Simulation summary

We ran WC on Mg2AgAuSb2 (P-4m2) and found that its electronic density of states near the Fermi level (within about 0.4 eV) is 0.154 states/eV per atom. We ran optB88-vdW on rock-salt scandium arsenide (Fm-3m) and found that its electronic density of states near the Fermi level (within about 0.4 eV) is 0.137 states/eV per atom. When Ga4P3N (P-43m) is calculated with PBEsol (remark: doubtful), the electronic density of states near the Fermi level (within about 0.4 eV) is 0.043 states/eV per atom. When Li7Zn (P-6m2) is calculated with PW91, the electronic density of states near the Fermi level (within about 0.4 eV) is 0.422 states/eV per atom. When ordered Al0.75In0.25 (I4/mmm) is calculated with PBE, the electronic density of states near the Fermi level (within about 0.4 eV) is 0.426 states/eV per atom. We ran PBE+SOC on NbTiC2 (P4/nmm) (2:2 superlattice) and found that its electronic density of states near the Fermi level (within about 0.4 eV) is 0.297 states/eV per atom. We ran PBEsol on rock-salt titanium carbide (Fm-3m) and found that its electronic density of states near the Fermi level (within about 0.4 eV) is 0.160 states/eV per atom, its G_H is 190.3 GPa, its E_VRH is 461.3 GPa, its C11 is 551.9 GPa, its C12 is 124.0 GPa and its C44 is 176.1 GPa. In experiments on it, the shear modulus is 193 GPa (298 K), the Young's modulus is 451 GPa (fcc), the C11 is 500 GPa, the C12 is 113 GPa (NaCl structure) and the C44 is 178 GPa (halite, single crystal). When TaTiRh6 (Fm-3m) is calculated with AM05, the electronic density of states near the Fermi level (within about 0.4 eV) is 0.719 states/eV per atom. When rock-salt zirconium carbide is calculated with PBE, the electronic density of states near the Fermi level (within about 0.4 eV) is 0.159 states/eV per atom. When ZrNbC2 (P4/mmm) is calculated with PBEsol, the electronic density of states near the Fermi level (within about 0.4 eV) is 0.309 states/eV per atom, the G_H is 198.4 GPa, the E_VRH is 480.3 GPa, the frequency of the highest optical mode at Γ in the computed cell is 623.5 cm^-1, the formation energy referenced to the Fm-3m phases of ZrC and NbC is 4.890 meV atom⁻¹ and the Poisson's ratio (Voigt–Reuss–Hill average) is 0.210. Measurements on Zr0.5Nb0.5C (alloy, Fm-3m) find a Young's modulus of 451 GPa (before irradiation). When Ru (Fm-3m) is calculated with r2SCAN, the electronic density of states near the Fermi level (within about 0.4 eV) is 1.059 states/eV per atom. We ran TPSS on AuAgMg2 (P4/mmm) and found that its electronic density of states near the Fermi level (within about 0.4 eV) is 0.292 states/eV per atom. When face-centered cubic lithium is calculated with PBE, the electronic density of states near the Fermi level (within about 0.4 eV) is 0.509 states/eV per atom. We ran r2SCAN on TaMo (Pm-3m) (1 + 1 superlattice) and found that its electronic density of states near the Fermi level (within about 0.4 eV) is 0.664 states/eV per atom, its intraband plasma frequency ω_p (isotropic average) is 8.036 eV and its product of resistivity and electron mean free path, averaged over directions is 6.902 10⁻¹⁶ Ω m². We ran r2SCAN on SnIn (P4/mmm) and found that its electronic density of states near the Fermi level (within about 0.4 eV) is 0.497 states/eV per atom. We ran r2SCAN on OsC2 (Pmmn) and found that its electronic density of states near the Fermi level (within about 0.4 eV) is 0.281 states/eV per atom, its intraband plasma frequency ω_p (isotropic average) is 4.985 eV and its product of resistivity and electron mean free path, averaged over directions is 14.23 10⁻¹⁶ Ω m². We ran LDA on CaCrSe4 (I41/amd) and found that its electronic density of states near the Fermi level (within about 0.4 eV) is 0.394 states/eV per atom. When TiInN2 (P4/mmm) (1 + 1 superlattice) is calculated with PBEsol+SOC, the electronic density of states near the Fermi level (within about 0.4 eV) is 0.432 states/eV per atom. When B1 hafnium carbide is calculated with WC, the electronic density of states near the Fermi level (within about 0.4 eV) is 0.151 states/eV per atom. We ran AM05 on ordered Mg0.5Cd0.5 (Pmma) and found that its electronic density of states near the Fermi level (within about 0.4 eV) is 0.294 states/eV per atom. When AlTi2B6 (R-3m) is calculated with LDA, the electronic density of states near the Fermi level (within about 0.4 eV) is 0.174 states/eV per atom, the G_H is 229.9 GPa, the E_VRH is 530.8 GPa, the frequency of the highest optical mode at Γ in the computed cell is 969.6 cm^-1, the formation energy referenced to the P6/mmm phases of TiB2 and AlB2 is 26.80 meV atom⁻¹ and the Poisson's ratio (Voigt–Reuss–Hill average) is 0.154. We ran PBEsol on MgAl7 (P-6m2) and found that its electronic density of states near the Fermi level (within about 0.4 eV) is 0.381 states/eV per atom and its frequency of the highest optical mode at Γ in the computed cell is 322.0 cm^-1. When Al3Ru2Ni (P-3m1) is calculated with LDA, the electronic density of states near the Fermi level (within about 0.4 eV) is 0.255 states/eV per atom and the formation energy referenced to the Pm-3m phases of RuAl and NiAl is -57.33 meV atom⁻¹. When Hf2YB6 (R-3m) is calculated with PBEsol, the electronic density of states near the Fermi level (within about 0.4 eV) is 0.172 states/eV per atom, the G_H is 226.0 GPa, the E_VRH is 511.9 GPa, the frequency of the highest optical mode at Γ in the computed cell is 794.7 cm^-1, the formation energy referenced to the P6/mmm phases of YB2 and HfB2 is 20.38 meV atom⁻¹ and the Poisson's ratio (Voigt–Reuss–Hill average) is 0.133.